{"formula": "GaZn2Ag", "sg": "R3m, No. 160", "xc": "PET-MAD-S 1.6 (machine-learned potential)", "Hill-averaged shear modulus GH [GPa]": 19.34, "isotropic Young's modulus in the Voigt–Reuss–Hill (VRH) scheme [GPa]": 53.71, "C11 [GPa]": 96.32, "C12 [GPa]": 66.65, "C13 [GPa]": 66.69, "C33 [GPa]": 144.8}
{"formula": "D022-Mn3Ga", "sg": "I4/mmm", "measured": "ordered moment = 3 μB (powder, for Mn, neutron diffraction)", "xc": "PBEsol+SOC", "mean density of states in a window of roughly ±0.2 eV centred on EF [states/eV per atom]": 0.768, "largest on-site spin moment [Bohr magnetons]": 3.008, "maximum on-site orbital magnetic moment (absolute value) [Bohr magnetons]": 0.019}
{"formula": "MgSO4", "sg": "I-4", "case": "-0.5% uniaxial strain along [001]", "xc": "PBEsol", "E_strained − E_unstrained [meV/atom]": 0.054, "uniaxial tensile stress (negative in compression) [GPa]": -0.076}
{"formula": "Sn2Si7C", "sg": "R3m, No. 160", "xc": "PBEsol", "V/N [Å³/atom]": 20.4}
{"formula": "Rb2CsCl3", "sg": "P-3m1, No. 164", "xc": "N12", "V/N [Å³/atom]": 38.3}
{"formula": "VSe2", "sg": "R-3m, No. 166", "xc": "vdW-DF2", "magnetization M [μB/atom]": 0.35}
{"formula": "Cu3Au3Ti2ZrHf3", "sg": "Cmm2, No. 35", "xc": "SevenNet-0 (machine-learned potential)", "formation energy from the elements [eV atom⁻¹]": -0.33}
{"formula": "PdNa2H6", "sg": "Fm-3m, No. 225", "case": "uniaxial [001] strain of +1%", "xc": "MS0", "E_strained − E_unstrained [meV/atom]": 0.278, "uniaxial tensile stress (negative in compression) [GPa]": 0.305}
{"formula": "Rb2GeAs2", "sg": "Ibam, No. 72", "xc": "PBEsol", "remark": "doubtful", "static dielectric constant ε0": 11.6}
{"formula": "Ca2Cs2AsSb", "sg": "P4mm, No. 99", "xc": "PBEsol", "Hill-averaged shear modulus GH [GPa]": 10.33, "isotropic Young's modulus in the Voigt–Reuss–Hill (VRH) scheme [GPa]": 26.35, "C11 [GPa]": 40.82, "C12 [GPa]": 6.35, "C13 [GPa]": 12.86}
{"formula": "Mo2SSe2Te", "sg": "R3m, No. 160", "case": "(0001) plane strained biaxially by +2.4%, remaining dimensions unchanged", "xc": "r²SCAN+D3(BJ)", "lowest optical phonon frequency at Γ (imaginary shown as negative) [cm-1]": 25.01}
{"formula": "Ga2Au3Ba", "sg": "P6/mmm, No. 191", "xc": "MACE-MPA-0 (machine-learned potential)", "remark": "without LO-TO splitting", "top zone-centre optical mode [cm-1]": 151}